Hf3Ge (P42/n): calculated and measured properties

### Band gap
| source | value | notes |
|---|---|---|
| HSE06 | 0.00 eV | calculated |
| PBEsol | 0.00 eV | calculated |
| r²SCAN | 0.00 eV | calculated |
| revTPSS | 0.00 eV | calculated |
| r2SCAN+rVV10 | 0.00 eV | calculated |
| lab | 0 eV | metallic, no gap |